## VAsO5 (vanadyl arsenate) (P4/nmm)
rev-vdW-DF2 results
onset of strong absorption (10 per μm): 2.557 eV
reflectance at 589 nm: 22.57 %
refractive index at 589 nm: 2.784
extinction coefficient at 589 nm: 0.250
refractive index at 193 nm: 2.051
extinction coefficient at 193 nm: 1.052

## thiourea (CH4N2S) phase VI (Pnma), at a pressure of 6 GPa
HISS results
theoretical smallest direct gap: 4.551 eV
hole mass (harmonic mean over directions): 1.284 m_e

## NaAlSe2 (I-42d), -1.6% uniaxial strain along [110]
PBEsol results
volume: 25.7 Å³ per atom
lab value: unstrained NaAlSe2 (C2/c): volume = 24.88 Å³/atom (diffraction)

## HfO6SnSr2 (C2/m)
MACE-MPA-0 (machine-learned potential) results
shear modulus (Hill average): 80.99 GPa
Young's modulus (Hill average): 205.9 GPa
Poisson's ratio (Hill average): 0.271
longitudinal speed of sound in a polycrystal: 6.135 km/s
transverse speed of sound in a polycrystal: 3.437 km/s
elastic Debye temperature: 475.2 K

## Ag9InSn2 (P-6m2), -1.5% biaxial strain in the (0001) plane
PBEsol results
volume: 18.2 Å³ per atom

## CaPdCuGa2 (I-4m2), at 2.5 GPa
r2SCAN results
remark: doubtful
lattice constant a: 4.231 Å
lattice constant c: 9.988 Å

## Co2NiTa (I-4m2)
r2SCAN results
theoretical band gap: 0.00 eV

## Ga4HfSc (F-43m)
PET-OMAD-S (machine-learned potential) results
remark: without LO-TO splitting
top optical phonon: 302 cm⁻¹

## SrBiFeTiO6 (R3)
optB88-vdW+U results
remark: not the ground state
net moment: 0.50 μB per atom

## VSe (P63/mmc), +2.4% uniaxial strain along [1-100], other dimensions held
LDA results
remark: not the ground state
net moment: 1.33 μB per atom

## CoNi5 (P4/mmm), +0.5% biaxial strain in the (001) plane
HSE06 results
density of states within about 0.2 eV of the Fermi level: 0.428 states/eV per atom
spin polarisation near the Fermi level: -54.39 %
largest spin moment on one atom: 2.144 μB

## Br5ClCs2Sn (I4mm)
PET-OMat-S (machine-learned potential) results
elastic constant C44: 4.81 GPa
Poisson's ratio (Hill average): 0.293
longitudinal speed of sound in a polycrystal: 1.832 km/s
transverse speed of sound in a polycrystal: 0.991 km/s
elastic Debye temperature: 97.05 K

## AuCdKS2 (P2/c), uniaxial strain ε = +1% along [100]
PBEsol results
volume: 25.4 Å³ per atom

## Al7Mn3 (P3m1)
PBEsol results
volume: 13.9 Å³ per atom

## Fe5Pt (C2/m), ferromagnetic order
PBEsol results
volume: 12.0 Å³ per atom

## AgAl8Ni6Rh (Cmmm)
PET-OMat-S (machine-learned potential) results
remark: without LO-TO splitting
top optical phonon: 357 cm⁻¹